Calculated properties

crystal; space group; case; functional; remark; result; lab value
AgH3C5O3S; No. 2; -; DFT (r2SCAN); -; polaron-renormalized hole effective mass 9.7 m₀; -
LaCuHf2N4; Cmcm; Nb on Hf's site; r2SCAN with HSE06 band edges; -; "(+/0) charge transition level above the VBM 0.92 eV; donor ionization energy (+/0) 0.09 eV"; -
LaNiPtSn2; No. 11; -; DFT (r2SCAN); -; lanthanum electric field gradient (EFG) asymmetry parameter 0.02; -
Pd5AuIn2; No. 55; -; DFT (r2SCAN); -; "Au-site V_zz -12.5 ×10²¹ V/m²; gold electric field gradient (EFG) asymmetry parameter 0.18; absolute value of the nuclear quadrupole coupling constant of gold 166 MHz; highest NQR transition frequency for Au 83.3 MHz"; -
Ag2MgSnS4; I-4; Mn on Sn's site, in the growth that favours it most; r2SCAN with HSE06 band edges; further charges may be stable; midgap formation energy 1.10 eV; -
kesterite-type copper zinc germanium sulfide; -; using the r²SCAN-relaxed structure; G0W0@r2SCAN, plus r2SCAN's shift by spin-orbit coupling; -; theoretical band gap 1.9 eV; band gap = 2.25 eV (single crystal, spectroscopic ellipsometry at room temperature)
Co4Al3Si; P4/mmm; -; DFT (r2SCAN); -; "energy of the lowest-lying plasmon 21.00 eV; width of the photon-energy range with hyperbolic dispersion 0.00 eV"; -
topaz (Al2SiO4F2); -; neutral V_{Si} center, Si-rich conditions; DFT (r2SCAN); -; total magnetic moment change ΔM 2 μ_B; -
Ba4MgSi2N6; Fddd; -; r2SCAN + spin-orbit coupling; -; Seebeck coefficient at zero doping and T = 900 K -582 μV K⁻¹; -
CoCu; No. 156; -; r2SCAN + spin-orbit coupling; -; "magnetocrystalline anisotropy constant -0.0020 MJ/m³; magnetocrystalline anisotropy (MCA) -0.0003 meV per magnetic atom"; -
Ti4TaBi2; No. 140; -; DFT (r2SCAN); -; avg. spin mag. moment per Ti (own + induced) 0.52 μ_B; -
C6H4CsNO3; No. 14; S_{O} center, Wyckoff position 4e at (0.3, 0.07, 0.97), chemical potentials fixed by the host's decomposition products; r2SCAN+rVV10 with HSE06 band edges; -; formation energy at the VBM for charge state +1 0.02 eV; -